Simulation summary

trigonal SbTe$_2$ (space group P$\bar{3}$m1, trigonal) by DFT (LDA) (remark: doubtful: the k-mesh, or the interpolation on it, may be too coarse) → density of states within about 0.2 eV of the Fermi level 0.798 states/eV per atom, mean Fermi velocity 7.701 10⁵ m/s
monoclinic silver indium tungstate (space group P2/c, monoclinic), -0.8% biaxial strain in the (001) plane by MACE-MPA-0 (machine-learned potential) → energy relative to the unstrained cell 0.704 meV/atom, mean in-plane stress, positive in tension -1.076 GPa
orthorhombic Li$_2$MnCl$_4$ (space group Fmmm, orthorhombic), -1.5% biaxial strain in the (001) plane by DFT-PBEsol → magnetic moment 0.0 μB per atom
iron(II) telluride, two-dimensional structure, on the lattice of FeSe by DFT-PBE → largest spin moment on one atom 1.912 μB
cubic Pb$_2$AsTaO$_6$ (space group Fm$\bar{3}$m, cubic) by DFT-PBE → volume 14 Å³ per atom
cubic V$_6$FeGe (space group Pm$\bar{3}$, cubic) by MACE-MPA-0 (machine-learned potential) → shear modulus (Hill average) 81.32 GPa, Young's modulus (Hill average) 208.4 GPa, elastic constant C11 286.4 GPa, elastic constant C12 94.79 GPa, elastic constant C44 72.86 GPa, Poisson's ratio (Hill average) 0.281
orthorhombic PZO (space group Amm2, orthorhombic) by DFT-PBEsol → theoretical band gap 2.6 eV
W3MoSi8 (space group P2/m) by DFT (r2SCAN) → formation energy -0.3 eV per atom
tetragonal Ru$_2$CoPdSi$_8$ (space group P4mm, tetragonal) by DFT-PBE → formation energy -0.3 eV per atom
tetragonal nickel(II) oxide (space group P4/nmm, tetragonal) by r²SCAN+rVV10 → density of states within about 0.2 eV of the Fermi level 0.517 states/eV per atom, mean Fermi velocity 3.791 10⁵ m/s, spin polarisation near the Fermi level 3.59 %, largest spin moment on one atom 0.864 μB; vs expt.: NiO (Fm-3m): ordered moment 1.94 μB (for Ni, at 2 K, by neutron diffraction, on a powder)
rhombohedral ZrGeN$_2$ (space group R$\bar{3}$m, rhombohedral) by MACE-MPA-0 (machine-learned potential) (remark: without LO-TO splitting) → highest zone-center phonon 526 cm⁻¹
monoclinic TaNb$_2$W$_3$C$_5$ (space group Cm, monoclinic), +2% biaxial strain in the (010) plane by DFT (r2SCAN) → lattice constant a 5.527 Å, lattice constant b 9.280 Å, lattice constant c 5.476 Å, density 12.33 g/cm³, mean distance to the nearest neighbour 2.119 Å, shortest distance from C to its first shell of neighbours 2.066 Å
orthorhombic Re$_2$Ag (space group Cmmm, orthorhombic) by DFT (r2SCAN) → density 17.48 g/cm³, mean distance to the nearest neighbour 2.696 Å, lattice constant a 3.912 Å, lattice constant b 11.55 Å, lattice constant c 4.039 Å, mean distance from the Re site to its first shell of neighbours 2.809 Å
Ti2PtZn (space group P4mm) by DFT-PBE → density of states within about 0.2 eV of the Fermi level 0.623 states/eV per atom, mean Fermi velocity 3.190 10⁵ m/s
Cd6Te5Se (space group P31m), +1.6% biaxial strain in the (0001) plane by PBE+D3 → hole mass (harmonic mean over directions) 0.139 m_e
orthorhombic Co$_2$PtNi (space group Pmmm, orthorhombic), on the lattice of Co2PtPd by DFT-PBE → magnetic moment 1.2 μB per atom
rock-salt TiC (space group Fm-3m), at 6 GPa by DFT (r2SCAN) → density of states within about 0.2 eV of the Fermi level 0.127 states/eV per atom, melting point 3436 K; vs expt.: TiC (Fm-3m) at ambient pressure: melting point 3080 °C (approximate, substoichiometric, at 16.5 wt% C)
MnAu3 (space group Cmmm) by DFT-PBE (remark: not the ground state) → density of states within about 0.2 eV of the Fermi level 0.428 states/eV per atom, mean Fermi velocity 5.940 10⁵ m/s, spin polarisation near the Fermi level -28.50 %, largest spin moment on one atom 3.832 μB
hexagonal Ta$_5$N$_6$ (space group P6$_3$/mcm, hexagonal), +1.6% uniaxial strain along [11-20] by RPBE → theoretical band gap 0.0 eV
tetragonal ordered Zr$_{0.5}$Ti$_{0.5}$N (space group P4/mmm, tetragonal), +2.25% biaxial strain in the (100) plane, other dimensions held by DFT-PBE → density of states within about 0.2 eV of the Fermi level 0.458 states/eV per atom, mean Fermi velocity 6.737 10⁵ m/s, energy relative to the unstrained cell 19.81 meV/atom, mean in-plane stress, positive in tension 12.44 GPa
cubic magnesium metal (space group Fm$\bar{3}$m, cubic) by DFT (r2SCAN) → volume 23 Å³ per atom; vs expt.: Mg (P63/mmc): volume 23.79 Å³/atom (diffraction)
tetragonal LaSc (space group P4/mmm, tetragonal), -2% biaxial strain in the (001) plane by optB88-vdW (remark: without LO-TO splitting) → highest zone-center phonon 146 cm⁻¹
Ni4GeSi3 (space group Pm), -3% biaxial strain in the (001) plane, other dimensions held by DFT-PBEsol → mean distance to the nearest neighbour 2.241 Å, shortest distance from Ge to its first shell of neighbours 2.283 Å, longest distance from Ge to its first shell of neighbours 2.621 Å
wurtzite zinc sulphide (space group P6$_3$mc, hexagonal) by AM05 → theoretical band gap 2.2 eV; vs expt.: band gap 3.91 eV (2H, 2 K, gap at Gamma)
ceria (cerium dioxide), +1.5% uniaxial strain along [111] by DFT-PBE → energy relative to the unstrained cell 1.117 meV/atom, uniaxial stress, positive in tension 1.934 GPa
rhombohedral magnesium metagermanate (space group R3m, rhombohedral) by r²SCAN+rVV10 (remark: doubtful) → density of states within about 0.2 eV of the Fermi level 0.059 states/eV per atom
germanium, two-dimensional structure by DFT-PBEsol → mean distance to the nearest neighbour 2.333 Å, height between the outermost atoms 0.000 Å, lattice constant a 4.040 Å, mean distance from the Ge site to its 3 nearest neighbours 2.333 Å
Al2Ni (space group Fm-3m) by optB86b-vdW → bulk modulus 115 GPa
Ga3AlAsSb3 (space group P3m1), +2% biaxial strain in the (10-10) plane by DFT-PBE → lattice constant c 14.48 Å, density 4.784 g/cm³, mean distance to the nearest neighbour 2.630 Å, shortest distance from Sb to its first shell of neighbours 2.671 Å, longest distance from Sb to its first shell of neighbours 2.750 Å, strain normal to the (10-10) plane -1.083 %
hexagonal ordered Mo$_{0.5}$W$_{0.5}$Se$_2$ (space group P$\bar{6}$m2, hexagonal) by PBE+D3(BJ) → theoretical smallest direct gap 1.319 eV; vs expt.: Mo0.5W0.5Se2 (alloy, P63/mmc): smallest direct gap 1.56 eV (optical absorption at room temperature)
tetragonal ordered Sn$_{0.5}$Ge$_{0.25}$Si$_{0.25}$ (space group P$\bar{4}$m2, tetragonal), +0.5% biaxial strain in the (001) plane by DFT-PBEsol → lowest optical phonon at the zone centre (negative if imaginary) 57.09 cm⁻¹
orthorhombic Fe$_3$CoPt$_4$Mn$_4$ (space group Pmm2, orthorhombic) by PET-OMat-S (machine-learned potential) → shear modulus (Hill average) 86.64 GPa, Young's modulus (Hill average) 218.8 GPa, Poisson's ratio (Hill average) 0.263, longitudinal speed of sound in a polycrystal 4.597 km/s, transverse speed of sound in a polycrystal 2.608 km/s, elastic Debye temperature 364.2 K